DFT results

## ZrTiMo2S8 (space group Cm)
rVV10 results
volume per atom: 19.5 Å^3/atom

## Sn3Te2Se (space group R32)
r2SCAN+SOC results
calculated band gap: 0.00 eV

## BeCuAuSiSe4 (space group I-4)
PBEsol+U results
remark: doubtful: the cell and its end members may not have kept one structure
excess enthalpy over a mechanical mixture of I-42m BeCu2SiSe4 and I-42m BeAu2SiSe4: 2.508 meV/atom

## Ag2HgSiTeSe3 (space group Pmn21)
DFT (LDA) results
remark: doubtful: it includes the strain energy of another functional's geometry
ΔE_f: -0.16 eV per atom

## CdSiAs2 (space group P-4m2)
DFT (PBEsol) results
bulk modulus K: 65 GPa

## BeZn4S4Se (space group R3m)
PET-OMAD-S+D3(BJ) (machine-learned potential) results
ΔE_f: -0.83 eV per atom

## AgCuPS4 (space group I-4), -3% biaxial strain in the (001) plane
AM05 results
density of states within about 0.2 eV of the Fermi energy: 0.808 states/eV per atom

## ReB2 (rhenium diboride) (space group R-3m)
r2SCAN+SOC results
volume per atom: 8.9 Å^3/atom
experiment: ReB2 (P63/mmc): volume = 9.08 Å³/atom (diffraction)

## ScHf3Ti2 (space group P-62m)
DFT (PBEsol) results
bulk resistivity at room temperature: 47.3 μΩ-cm

## MgHfAgZn (space group F-43m)
hybrid DFT (HSE06) results
bulk modulus K: 94 GPa

## VGeP (space group I4mm)
DFT (r2SCAN) results
crystallographic density D_x: 6.384 g/cc
average nearest-neighbor distance: 2.498 Å
length of lattice vector a: 3.165 Å
c: 8.028 Å
⟨d_NN⟩ (P site, 10-fold coordination): 2.617 Å

## GdBr2I (space group Cmcm)
DFT (r2SCAN) results
total magnetic moment per atom: 1.75 Bohr magnetons per atom

## MgCd2PbSSe3 (space group Pm)
BEEF-vdW results
ΔE_f: -0.73 eV per atom

## Nb6SnBi (space group Pm-3)
hybrid DFT (HSE06) results
remark: without LO-TO splitting
top zone-centre optical mode: 228 cm-1

## TaPtCu (space group P-6m2)
hybrid DFT (HSE06) results
volume per atom: 14.8 Å^3/atom

## ScBr3 (scandium bromide) (space group R-3)
GW (G0W0 from HSE06) results
calculated band gap: 5.74 eV
experiment: optical gap = 3.5 eV (p to d band edge, approximate, optical absorption)

## BiBr3 (bismuth bromide) (space group C2/m), -0.5% biaxial strain in the (001) plane
HISS results
calculated band gap: 3.75 eV

## NaYSSe (space group R3m)
PBEsol+D3(BJ)+SOC results
lowest Γ-point phonon frequency excluding acoustic modes (imaginary reported as negative): 139.4 cm-1

## Ta2Pb (space group Cmcm)
hybrid DFT (HSE06) results
bulk modulus K: 170 GPa

## CdCu2GeTeSe3 (space group Cm)
DFT (PBEsol) results
bulk modulus K: 62 GPa

## Na2ThCl6 (space group P-31m)
PET-OMat-S+D3(BJ) (machine-learned potential) results
isotropic shear modulus μ (Hill approximation): 6.72 GPa
VRH Young's modulus: 17.10 GPa
C11: 29.74 GPa
C12: 9.92 GPa
C13: 5.61 GPa
C33: 16.71 GPa

## Sr2RuH6 (space group Fm-3m)
DFT (PBEsol) results
volume per atom: 11.8 Å^3/atom
experiment: volume = 12.19 Å³/atom (diffraction)

## Mg2GeO4 (magnesium orthogermanate) (space group Fddd)
r2SCAN+D3(BJ) results
volume per atom: 11.0 Å^3/atom
experiment: Mg2GeO4 (Fd-3m): volume = 10.01 Å³/atom (diffraction)

## Cd3Be3Se5Te (space group P3m1)
PET-MAD-S 1.6 (machine-learned potential) results
remark: without LO-TO splitting
top zone-centre optical mode: 545 cm-1